RbKCl2F2 (Cmcm, #63); DFT-PBEsol; speed of sound (shear waves, polycrystal) 1.758 km/s; ΘD (elastic) 206.2 K
tantalum disulfide (R-3m, #166), uniaxial strain ε = -2.4% along [1-100]; HSE06+D3(BJ); density of states within about 0.2 eV of the Fermi energy 0.373 states/eV per atom; mean Fermi speed 6.903 10⁵ m/s; strain energy 6.887 meV atom⁻¹; stress along the uniaxial loading direction (positive for tension) -4.973 GPa
Mg5Sc3 (I4/mmm, #139); MS2; density of states within about 0.2 eV of the Fermi energy 0.822 states/eV per atom
Ni3Sn-type Mn3Sn; r²SCAN+rVV10; magnetization M 2.8 μB/atom
Ni4CuAl3 (P4/mmm, #123); DFT-PBEsol (remark: without LO-TO splitting); highest phonon wavenumber at q = 0 (without LO–TO splitting) 354 cm⁻¹
TiSi2Se6 (P-31m, #162); DFT-PBEsol; bulk modulus 86 GPa
rock salt strontium oxide, [001]–[110] shear strain: +2.4%; sX-LDA; theoretical Eg (direct) 4.469 eV; strain energy 2.091 meV atom⁻¹; shear stress 1.436 GPa; vs measured: SrO (Fm-3m): smallest direct gap 5.79 eV (at X, at an unstated temperature, by optical measurements, on a single crystal)
YHfIr2Al (I-4m2), on the lattice of YTiIr2Al; hybrid DFT (HSE06); density of states within about 0.2 eV of the Fermi energy 0.529 states/eV per atom
SnGe3O8 (R-3); PET-OMat-S (machine-learned potential); highest Gamma-point phonon wavenumber of the calculated cell 685.7 cm⁻¹
6H-ZnS (P63mc), at 3 GPa; AM05; volume 19 Å^3/atom; vs measured: ZnS (8-layer polytype, P63mc) at ambient pressure: volume 19.71 Å³/atom (diffraction)
Mg3ZnO4 (P3m1, #156), +1.5% biaxial strain parallel to (0001), zero out-of-plane strain; rigid-ion Morse (force field); strain energy 4.814 meV atom⁻¹; direction-averaged in-plane stress σip (positive for tension) 4.151 GPa
Ti2AlC (R-3m, #166); DFT (r2SCAN); volume 14 Å^3/atom